compound; space group; case; method; remark; result; experiment
ordered LiMg0.5Zn0.5As; P-4m2; SL with (m, n) = (1, 1); DFT (r2SCAN); -; "mean lattice thermal conductivity at 300 K 5.592 W/(m K); lattice thermal conductivity across the c axis at 300 K 5.879 W/(m K); lattice thermal conductivity along the c axis at 300 K 5.018 W/(m K); mean lattice thermal conductivity at 300 K with a single isotope of each element 5.810 W/(m K)"; -
tetragonal zirconium oxide sulfide; P4/nmm; -; PET-MAD-S 1.6 (machine-learned potential); -; "mean lattice thermal conductivity at 300 K 14.68 W/(m K); lattice thermal conductivity across the c axis at 300 K 17.61 W/(m K); lattice thermal conductivity along the c axis at 300 K 8.822 W/(m K); mean lattice thermal conductivity at 300 K with a single isotope of each element 15.06 W/(m K)"; -
tetragonal lead(II) titanate; P4mm; (110) biaxial strain, ε = +1%; DFT (PBEsol); doubtful; "mean lattice thermal conductivity at 300 K 4.672 W/(m K); lattice thermal conductivity along the c axis at 300 K 3.371 W/(m K); mean lattice thermal conductivity at 300 K with a single isotope of each element 4.681 W/(m K)"; unstrained PbTiO3 (P4mm): thermal conductivity 2 W/(m K) (single crystal)
Ca7MgSi4; P-43m; -; PET-OMAD-S (machine-learned potential); -; "mean lattice thermal conductivity at 300 K 2.910 W/(m K); mean lattice thermal conductivity at 300 K with a single isotope of each element 2.938 W/(m K)"; -
Li3Sb; Fm-3m; -; DFT (PBEsol); -; "mean lattice thermal conductivity at 300 K 3.058 W/(m K); mean lattice thermal conductivity at 300 K with a single isotope of each element 3.088 W/(m K)"; thermal conductivity 2 W/(m K) (polycrystal, 98% dense, 300 K, less the electrons' part, laser flash with Dulong-Petit heat capacity)
InVO4; Cmcm; -; DFT (PBEsol); -; "mean lattice thermal conductivity at 300 K 10.71 W/(m K); mean lattice thermal conductivity at 300 K with a single isotope of each element 10.72 W/(m K)"; -
tetragonal silicon(IV) sulfide; I-42d; -; DFT (r2SCAN); -; "mean lattice thermal conductivity at 300 K 14.97 W/(m K); lattice thermal conductivity across the c axis at 300 K 13.40 W/(m K); lattice thermal conductivity along the c axis at 300 K 18.09 W/(m K); mean lattice thermal conductivity at 300 K with a single isotope of each element 15.24 W/(m K)"; -
SnS2; I-42d; -; DFT (PBEsol); -; "mean lattice thermal conductivity at 300 K 1.297 W/(m K); lattice thermal conductivity across the c axis at 300 K 1.025 W/(m K); lattice thermal conductivity along the c axis at 300 K 1.839 W/(m K); mean lattice thermal conductivity at 300 K with a single isotope of each element 1.308 W/(m K)"; SnS2 (P-3m1): thermal conductivity 3.45 W/(m K) (nanostructure, 16 nm, in the basal plane, 295 K, microfabricated thermoelectric measurement platform)
AlB2N3; Cmc21; (001) biaxial strain, ε = +3%; PET-OMat-S (machine-learned potential); -; "mean lattice thermal conductivity at 300 K 53.76 W/(m K); mean lattice thermal conductivity at 300 K with a single isotope of each element 55.47 W/(m K)"; -
ordered Ge0.25Si0.75; P-4m2; -; DFT (PBEsol); doubtful: two programs disagree under PBEsol; "mean lattice thermal conductivity at 300 K 72.16 W/(m K); lattice thermal conductivity along the c axis at 300 K 65.40 W/(m K); mean lattice thermal conductivity at 300 K with a single isotope of each element 79.48 W/(m K)"; Ge0.25Si0.75 (alloy, amorphous): thermal conductivity 0.76 W/(m K) (298 K, cross-plane, sputtered film), thermal conductivity 0.76 W/(m K) (film, differential 3-omega)
MgBeO2; Pmc21; -; DFT (PBEsol); -; "mean lattice thermal conductivity at 300 K 23.78 W/(m K); mean lattice thermal conductivity at 300 K with a single isotope of each element 24.21 W/(m K)"; -
ordered Mg0.4Zn0.6O; I4/mmm; (001) biaxial strain, ε = +1%; PET-OMAD-S+D3(BJ) (machine-learned potential); -; "mean lattice thermal conductivity at 300 K 10.72 W/(m K); lattice thermal conductivity across the c axis at 300 K 11.48 W/(m K); mean lattice thermal conductivity at 300 K with a single isotope of each element 10.87 W/(m K)"; -
ordered MgS0.25Se0.75; Pm-3m; +0.8% uniaxial strain parallel to [110]; DFT (PBEsol); doubtful: the k-mesh, or the interpolation on it, may be too coarse; "mean lattice thermal conductivity at 300 K 7.738 W/(m K); mean lattice thermal conductivity at 300 K with a single isotope of each element 7.866 W/(m K)"; -
MgAgAs-type ScAuSn; -; P = 6 GPa; PET-OMAD-S (machine-learned potential); -; "mean lattice thermal conductivity at 300 K 13.22 W/(m K); mean lattice thermal conductivity at 300 K with a single isotope of each element 13.36 W/(m K)"; ScAuSn (F-43m) at ambient pressure: thermal conductivity 11 W/(m K) (polycrystal, 295 K, less the electrons' part, flash diffusivity with Dulong-Petit heat capacity)
2H-tungsten(IV) selenide; -; -; PET-OMAD-S+D3(BJ) (machine-learned potential); -; "mean lattice thermal conductivity at 300 K 43.45 W/(m K); lattice thermal conductivity across the c axis at 300 K 62.53 W/(m K); lattice thermal conductivity along the c axis at 300 K 5.290 W/(m K); mean lattice thermal conductivity at 300 K with a single isotope of each element 47.84 W/(m K)"; thermal conductivity 2.2 W/(m K) (along c, 295 K, time-domain thermoreflectance), thermal conductivity 40 W/(m K) (in the basal plane, 295 K, time-domain thermoreflectance), thermal conductivity 2.45 W/(m K) (along c, 295 K, time-domain thermoreflectance)
α-cristobalite germanium(IV) oxide; -; -; PET-OMat-S (machine-learned potential); -; "mean lattice thermal conductivity at 300 K 6.223 W/(m K); lattice thermal conductivity across the c axis at 300 K 5.439 W/(m K); lattice thermal conductivity along the c axis at 300 K 7.790 W/(m K); mean lattice thermal conductivity at 300 K with a single isotope of each element 6.277 W/(m K)"; GeO2 (P42/mnm): thermal conductivity 52.9 W/(m K) (film, 1100 nm, along c, 300 K, time-domain thermoreflectance)
CuGaSe2; P3m1; -; PET-OMat-S (machine-learned potential); "metallic, and in good metals electrons carry most of the heat; the lattice part leaves out scattering by electrons, so may be too high"; "mean lattice thermal conductivity at 300 K 3.710 W/(m K); lattice thermal conductivity across the c axis at 300 K 4.101 W/(m K); lattice thermal conductivity along the c axis at 300 K 2.930 W/(m K); mean lattice thermal conductivity at 300 K with a single isotope of each element 3.739 W/(m K)"; -
LiGeN; P63mc; -; DFT (r2SCAN); -; "mean lattice thermal conductivity at 300 K 12.96 W/(m K); lattice thermal conductivity across the c axis at 300 K 16.30 W/(m K); lattice thermal conductivity along the c axis at 300 K 6.302 W/(m K); mean lattice thermal conductivity at 300 K with a single isotope of each element 13.63 W/(m K)"; -
wurtzite boron monophosphide; -; +2% uniaxial strain parallel to [11-20]; PET-OMat-S+D3(BJ) (machine-learned potential); -; "mean lattice thermal conductivity at 300 K 379.9 W/(m K); lattice thermal conductivity across the c axis at 300 K 396.8 W/(m K); lattice thermal conductivity along the c axis at 300 K 346.0 W/(m K); mean lattice thermal conductivity at 300 K with a single isotope of each element 414.0 W/(m K)"; unstrained BP (F-43m): thermal conductivity 490 W/(m K) (295 K, time-domain thermoreflectance), thermal conductivity 490 W/(m K)
CaHgF4; P4/mmm; -; PET-MAD-S 1.6 (machine-learned potential); -; "mean lattice thermal conductivity at 300 K 2.911 W/(m K); lattice thermal conductivity across the c axis at 300 K 3.052 W/(m K); lattice thermal conductivity along the c axis at 300 K 2.630 W/(m K); mean lattice thermal conductivity at 300 K with a single isotope of each element 2.915 W/(m K)"; -
Te2Se; R3m; -; rev-vdW-DF2; doubtful: two programs disagree under rev-vdW-DF2; "mean lattice thermal conductivity at 300 K 2.980 W/(m K); lattice thermal conductivity across the c axis at 300 K 3.943 W/(m K); lattice thermal conductivity along the c axis at 300 K 1.054 W/(m K); mean lattice thermal conductivity at 300 K with a single isotope of each element 3.010 W/(m K)"; -
w-aluminium nitride; -; -; DFT (r2SCAN); -; "mean lattice thermal conductivity at 300 K 332.8 W/(m K); lattice thermal conductivity across the c axis at 300 K 344.8 W/(m K); lattice thermal conductivity along the c axis at 300 K 308.9 W/(m K); mean lattice thermal conductivity at 300 K with a single isotope of each element 333.2 W/(m K)"; thermal conductivity 2.85 W/(cm K), or 285 W/(m K) (2H), thermal conductivity 2.5 W/(cm K) (single crystal, 300 K, grown by sublimation)
LiYS2; R-3m; -; PET-OMAD-S (machine-learned potential); -; "mean lattice thermal conductivity at 300 K 3.287 W/(m K); lattice thermal conductivity across the c axis at 300 K 4.129 W/(m K); lattice thermal conductivity along the c axis at 300 K 1.602 W/(m K); mean lattice thermal conductivity at 300 K with a single isotope of each element 3.296 W/(m K)"; -
MgZnO2; P4/nmm; +3% uniaxial strain along [100]; DFT (r2SCAN); -; "mean lattice thermal conductivity at 300 K 12.00 W/(m K); lattice thermal conductivity across the c axis at 300 K 12.94 W/(m K); lattice thermal conductivity along the c axis at 300 K 10.12 W/(m K); mean lattice thermal conductivity at 300 K with a single isotope of each element 12.16 W/(m K)"; -
ordered Mg0.25Zn0.75O; Cmmm; -; DFT (r2SCAN); -; "mean lattice thermal conductivity at 300 K 9.942 W/(m K); mean lattice thermal conductivity at 300 K with a single isotope of each element 10.06 W/(m K)"; -
ordered Ga0.4Al0.6N; R3m; P = 6 GPa; PET-OMAD-S (machine-learned potential); -; "mean lattice thermal conductivity at 300 K 131.9 W/(m K); lattice thermal conductivity across the c axis at 300 K 161.8 W/(m K); mean lattice thermal conductivity at 300 K with a single isotope of each element 141.2 W/(m K)"; -
In2AlSb3; C2221; -; PET-OMat-S (machine-learned potential); -; "mean lattice thermal conductivity at 300 K 8.758 W/(m K); mean lattice thermal conductivity at 300 K with a single isotope of each element 8.792 W/(m K)"; -
zinc carbodiimide (ZnCN2); R-3m; -; DFT (r2SCAN); -; "mean lattice thermal conductivity at 300 K 5.256 W/(m K); mean lattice thermal conductivity at 300 K with a single isotope of each element 5.290 W/(m K)"; -
Al3BP4; P-4m2; -; PET-OMAD-S (machine-learned potential); -; "mean lattice thermal conductivity at 300 K 39.69 W/(m K); lattice thermal conductivity across the c axis at 300 K 42.18 W/(m K); lattice thermal conductivity along the c axis at 300 K 34.71 W/(m K); mean lattice thermal conductivity at 300 K with a single isotope of each element 39.93 W/(m K)"; -
ordered InP0.4Sb0.6; R3m; -; DFT (PBEsol); doubtful; "mean lattice thermal conductivity at 300 K 7.866 W/(m K); lattice thermal conductivity along the c axis at 300 K 6.232 W/(m K); mean lattice thermal conductivity at 300 K with a single isotope of each element 7.898 W/(m K)"; -
BiCuSeO; P4/nmm; P = 6 GPa; PET-OMAD-S (machine-learned potential); -; "mean lattice thermal conductivity at 300 K 2.823 W/(m K); lattice thermal conductivity across the c axis at 300 K 3.466 W/(m K); lattice thermal conductivity along the c axis at 300 K 1.539 W/(m K); mean lattice thermal conductivity at 300 K with a single isotope of each element 2.829 W/(m K)"; "BiCuSeO (P4/nmm): thermal conductivity 0.6 W/(m K) (polycrystal, 298 K, lattice part, undoped); BiCuSeO (P4/nmm) at ambient pressure: thermal conductivity 0.89 W/(m K) (polycrystal, 90% dense, 300 K, laser flash)"
tetragonal zirconium(IV) oxide; -; sheared by +3% between the [100] and [001] axes; PET-OMAD-S+D3(BJ) (machine-learned potential); -; "mean lattice thermal conductivity at 300 K 6.824 W/(m K); lattice thermal conductivity across the c axis at 300 K 7.521 W/(m K); lattice thermal conductivity along the c axis at 300 K 5.430 W/(m K); mean lattice thermal conductivity at 300 K with a single isotope of each element 6.859 W/(m K)"; "unstrained ZrO2 (P42/nmc): thermal conductivity 2.3 W/(m K) (TZP ceramic); unstrained ZrO2 (tetragonal, P42/nmc): thermal conductivity 2.5 W/(m K) (ceramic, 293 K, Y2O3-stabilised (Y-TZP))"